According to PBE+U, CrMnO₄ (#63) has a largest local magnetic moment (spin contribution) of 4.550 μB.
According to DFT (r2SCAN), AgCuCr₂O₄ (#12) (shear strain of +6.75% between the [100] and [010] directions) has a largest local magnetic moment (spin contribution) of 2.868 μB.
According to DFT (PBE), LiCr2InF8 (I422) has a largest local magnetic moment (spin contribution) of 3.659 μB.
At the WC level, Sr₂TiMnO₆ (#123) (lattice fixed to that of Ca₂TiMnO₆) shows a largest local magnetic moment (spin contribution) of 2.554 μB.
At the r2SCAN+D3(BJ) level, SrEuAl₈ (#65) shows a largest local magnetic moment (spin contribution) of 6.519 μB.
According to PBE+U, Ba₃V₂IrO₉ (#194) has a largest local magnetic moment (spin contribution) of 0.960 μB.
At the DFT (PBE) level, cubic perovskite potassium nickel trifluoride (uniaxial [110] strain of +1.2%) shows a largest local magnetic moment (spin contribution) of 1.541 μB, an E(ε) − E(0) of 0.446 meV/atom and a uniaxial tensile stress (negative in compression) of 1.028 GPa. Experimentally, unstrained KNiF3 (perovskite, Pm-3m) has an ordered moment of 1.9 μB (for Ni, neutron diffraction).
At the DFT (LDA) level, MnZnSSe (#8) shows a largest local magnetic moment (spin contribution) of 4.543 μB.
At the HSEsol level, VCl (Fm-3m) (remark: not the ground state) shows a largest local magnetic moment (spin contribution) of 3.247 μB.
According to DFT (r2SCAN), V₈Mn₂O₁₅F₅ (#38) has a largest local magnetic moment (spin contribution) of 4.100 μB.
At the DFT (PBE) level, Cr₂AlVSe₆ (#146) (lattice fixed to that of Cr₂AlNbSe₆) shows a largest local magnetic moment (spin contribution) of 3.382 μB.
At the DFT (r2SCAN) level, NaHgVO₄ (#63) shows a largest local magnetic moment (spin contribution) of 0.000 μB.
According to DFT (r2SCAN), Ca₃CrO₄F (#140) has a largest local magnetic moment (spin contribution) of 2.690 μB.
According to DFT (LDA), MnBi2Te4 (R-3m) (+4.5% uniaxial strain along [11-20], other dimensions held) (remark: not the ground state) has a largest local magnetic moment (spin contribution) of 4.629 μB. As measured, unstrained MnBi2Te4 (R-3m) has an ordered moment of 4.04 μB (for Mn, 10 K, neutron powder diffraction).
At the DFT (PBEsol) level, Sr₂Mn₂O₅ (#55) ((010) in-plane biaxial strain of +1.5%, no out-of-plane cell relaxation) (remark: not the ground state) shows a largest local magnetic moment (spin contribution) of 3.455 μB, an E(ε) − E(0) of 4.954 meV/atom and an avg. in-plane stress (+ = tension) of 4.300 GPa. In experiments on unstrained Sr2Mn2O5 (Pbam), the ordered moment is 3.44 μB (for Mn, 20 K, neutron powder diffraction).
According to DFT (PBE), manganese(II) bromide (MnBr₂) (#12) has a largest local magnetic moment (spin contribution) of 4.306 μB. Experimentally, MnBr2 (CdI2 type, P-3m1) has an ordered moment of 5 μB (for Mn).
According to PBE+U, SrFeNbO5 (C2/c) has a largest local magnetic moment (spin contribution) of 4.200 μB.
At the PBE+U level, Na2Mn2Nb4O13 (C2/m) shows a largest local magnetic moment (spin contribution) of 4.590 μB.
According to DFT (PBEsol), SrTi₂B₂O₇ (#155) (uniaxial [112̄0] strain of +1.5%) has a largest local magnetic moment (spin contribution) of 0.872 μB, an E(ε) − E(0) of 0.739 meV/atom and a uniaxial tensile stress (negative in compression) of 1.033 GPa.
At the PBE+U level, EuMn₂CoGa₂ (#191) shows a largest local magnetic moment (spin contribution) of 6.770 μB.
According to DFT (PBE), GdGa₂AlO₆ (#8) has a largest local magnetic moment (spin contribution) of 6.761 μB.
According to HSE03, TiVO₄ (#26) has a largest local magnetic moment (spin contribution) of 1.045 μB.
At the r2SCAN+rVV10 level, NiPS3 (C2/m) (+1.5% biaxial strain in the (001) plane) shows a largest local magnetic moment (spin contribution) of 1.425 μB. Measurements on unstrained NiPS3 (monoclinic layered honeycomb, C2/m) find an ordered moment of 1.05 μB (for Ni, quoted from earlier experiment).
At the DFT (PBE) level, Zr9Co7In14 (Fm-3m) shows a largest local magnetic moment (spin contribution) of 1.510 μB.